DFT results

DFT-LDA run on Bi2Te5 [C2/m] finished: highest zone-centre vibration of the computed cell = 148.6 cm⁻¹
HSE06 hybrid DFT run on β-cristobalite silica [I-42d], +3.6% shear strain between [110] and [001] finished: calculated smallest direct gap = 7.669 eV [expt.: unstrained SiO2 (P42/mnm): optical gap = 8.75 eV (single crystal, 290 K, optical absorption threshold)]
WC run on K2MgGeTe4 [I-42m] finished: calculated smallest direct gap = 0.568 eV
TASK run on niobium disulfide [R-3m], -1.5% biaxial strain in the (0001) plane, other dimensions held finished: density of states within about 0.2 eV of the Fermi level = 0.534 states/eV per atom, mean Fermi velocity = 4.882 10⁵ m/s
DFT (PBEsol) run on RbNaPdC2 [P3m1] finished: formation energy = 0.1 eV per atom
r2SCAN meta-GGA run on Ni2CuAl3 [Cmmm] finished: lowest optical phonon at the zone centre (negative if imaginary) = 86.76 cm⁻¹
WC run on La3Ga2 [I4/mmm], +3% biaxial strain in the (001) plane, other dimensions held finished: density of states within about 0.2 eV of the Fermi level = 1.225 states/eV per atom, energy relative to the unstrained cell = 17.89 meV/atom, mean in-plane stress, positive in tension = 2.883 GPa
HSE06 hybrid DFT run on full-Heusler MnFe2Si, +0.75% uniaxial strain along [001] (remark: doubtful) finished: energy relative to the unstrained cell = -16.22 meV/atom, uniaxial stress, positive in tension = -12.23 GPa
r2SCAN+SOC run on TaVRh2 [P4/mmm] finished: density of states within about 0.4 eV of the Fermi level = 0.938 states/eV per atom, energy of mixing from VRh and TaRh in the P4/mmm structure = -9.846 meV/atom
EAM (force field) run on WPt5 [P-62m], +3% uniaxial strain along [1-100], other dimensions held finished: energy relative to the unstrained cell = 11.75 meV/atom, uniaxial stress, positive in tension = 7.271 GPa
r2SCAN+D3(BJ) run on InGaSSe [R3m] (remark: without LO-TO splitting) finished: highest zone-center phonon frequency = 313 cm⁻¹
PET-OMat-S (machine-learned potential) run on NbAu2Zn3 [P4/mmm] finished: lowest optical phonon at the zone centre (negative if imaginary) = 45.92 cm⁻¹